First-principles data

formula; space group; case; measured; theory; remark; top zone-centre optical mode [1/cm]
cubic Y6InBiO2; Fm-3m; -; -; r²SCAN; without LO-TO splitting; 360
trigonal ordered Hf0.5Ti1.5SiC3; P3m1; -; -; PBEsol; without LO-TO splitting; 790
Be3ZnSeTe3; Pm; -; -; r²SCAN; without LO-TO splitting; 516
PbCdBr2I2; C2/m; +1.12% shear strain between [010] and [001]; -; PET-OMat-S+D3(BJ) (machine-learned potential); without LO-TO splitting; 133
tetragonal B2PAs; P-4m2; +0.75% biaxial strain in the (100) plane; -; HSE06; without LO-TO splitting; 779
orthorhombic ordered Sn0.25Si0.75; Pmn21; -; -; PBEsol; without LO-TO splitting; 480
tetragonal CsAgSe; P4/nmm; -; -; PBEsol; without LO-TO splitting; 136
zinc-blende ZnO; -; -1.6% uniaxial strain along [110]; ZnO (P63mc): highest zone-centre phonon = 552 cm⁻¹ (the silent B1 mode, at 10 K, by inelastic neutron scattering, on a single crystal); r²SCAN; without LO-TO splitting; 402
cubic Nb3Au; Pm-3n; +0.5% biaxial strain in the (110) plane; -; PET-MAD-S 1.6 (machine-learned potential); without LO-TO splitting; 270
trigonal InAl5P3Sb3; P3m1; -; -; PBEsol; without LO-TO splitting; 428
D022 tantalum trialuminide; -; +2% biaxial strain in the (001) plane, other dimensions held; -; EAM (force field); without LO-TO splitting; 250
CoGe2N2S2; C2/m; at 2 GPa; -; r2SCAN+rVV10; without LO-TO splitting; 735
tetragonal ScPt6Al; P4/mmm; -; -; PET-OMat-S (machine-learned potential); without LO-TO splitting; 259
trigonal La3YS6; P3m1; -; -; r²SCAN; without LO-TO splitting; 292
tetragonal Ni4Zn3Al; I4/mmm; -; -; r²SCAN; without LO-TO splitting; 336
CaLaAg2; Fm-3m; -; -; PET-OMAD-S (machine-learned potential); without LO-TO splitting; 161
TiNiCuAl; F-43m; +1% biaxial strain in the (001) plane; -; MACE-MPA-0 (machine-learned potential); without LO-TO splitting; 287
Hf2MnRh; P4/mmm; -; -; PBEsol; without LO-TO splitting; 239
monoclinic ordered Sb2Se2Te0.5S0.5; P2/m; -1.5% biaxial strain in the (001) plane; -; rVV10; without LO-TO splitting; 196
cubic Fe2CoPb; F-43m; -; -; HSE06; "doubtful: the run may have ended in a false, metastable or unconverged electronic or spin state; without LO-TO splitting"; 167
NbNi2; Immm; -; -; PET-OMat-S (machine-learned potential); without LO-TO splitting; 228
trigonal InAl3P3Bi; P3m1; -; -; r²SCAN; without LO-TO splitting; 439
orthorhombic Hf6Nb2CrIn3; Cmmm; -; -; PET-OMat-S (machine-learned potential); without LO-TO splitting; 188
rhombohedral Pb3SnO6; R-3; at 1.5 GPa; -; PBEsol0; without LO-TO splitting; 734
tetragonal Rb2MoCl4Br2; I4/mmm; -; -; MACE-MPA-0 (machine-learned potential); without LO-TO splitting; 305
tetragonal Rb2SeBr4; I4/mmm; +1% biaxial strain in the (110) plane; -; r²SCAN; without LO-TO splitting; 167
TaNi; P4/nmm; -; -; r²SCAN; without LO-TO splitting; 226
rhombohedral ordered MgIn1.5Ga0.5O4; R-3m; -; -; r2SCAN+D4; without LO-TO splitting; 633
tetragonal Sr2PtH4; I4/mmm; -1% biaxial strain in the (001) plane; -; vdW-DF3-opt1; without LO-TO splitting; 1986
WMo3; Immm; on the lattice of TiMo3; -; HSE03; without LO-TO splitting; 278
tetragonal ZrPtO4; I41md; -; -; SevenNet-l3i5 (machine-learned potential); without LO-TO splitting; 730
rhombohedral CuScTe2; R3m; -; -; MACE-MPA-0 (machine-learned potential); without LO-TO splitting; 244